According to PBEsol, InAlTe₂ [R-3m, No. 166] (uniaxial [11-20] strain of +1.2%) has a density of states within about 0.2 eV of the Fermi level of 0.257 states/eV per atom, a mean Fermi velocity of 6.907 10⁵ m/s, an energy relative to the unstrained cell of 0.556 meV/atom and a uniaxial stress, positive in tension of 0.517 GPa. At the PBEsol level, KFe₂Sb₂ [I4/mmm, No. 139] shows a formation energy of -0.08 eV per atom. At the PET-OMAD-S (machine-learned potential) level, VTa₃Si₄ [Pmm2, No. 25] (remark: without LO-TO splitting) shows a highest zone-center phonon of 414 cm⁻¹. According to LDA, TaNbCN [R-3m, No. 166] (ordered R-3m structure with 25% unlike-atom pairs) has a density of states within about 0.4 eV of the Fermi level of 0.307 states/eV per atom. At the PBEsol level, Zr₃HfO₈ [Amm2, No. 38] (-1.5% isotropic strain within the (001) plane) shows a volume of 10.8 Å³ per atom. At the MACE-MPA-0 (machine-learned potential) level, NiSi [P6₃/mmc, No. 194] (wurtzite-type initial configuration) shows a volume of 15.5 Å³ per atom. Experiment gives NiSi (Pnma) a volume of 12.09 Å³/atom (diffraction). At the PBEsol level, ErTaC₂ [R-3m, No. 166] shows a density of 12.44 g/cm³, a mean distance to the nearest neighbour of 2.277 Å, a lattice constant a of 3.236 Å, a lattice constant c of 16.44 Å and a mean distance from the Ta site to its 6 nearest neighbours of 2.233 Å. According to PBE, Sc3InN4 [R-3m] (remark: doubtful: it includes the strain energy of another functional's geometry) has a formation energy of -1.57 eV per atom. According to PBE, Mn₃Ga [P2₁/m, No. 11] (+0.5% isotropic strain within the (010) plane) has an energy relative to the unstrained cell of 0.520 meV/atom and a mean in-plane stress, positive in tension of 1.581 GPa. At the PBE level, HfTi₂VO₈ [P2, No. 3] (uniaxial [010] strain of +1%) (remark: doubtful) shows a density of states within about 0.4 eV of the Fermi level of 0.261 states/eV per atom and a spin polarisation near the Fermi level of 92.83 %. According to LDA, In₂GaP₃ [Imm2, No. 44] (uniaxial [100] strain of -0.75%) has a longest distance from P to its first shell of neighbours of 2.525 Å and a mean transverse strain of 0.196 %. At the PBE+D3(BJ) level, Fe₄SeTe₃ [P4mm, No. 99] shows a volume of 19.6 Å³ per atom.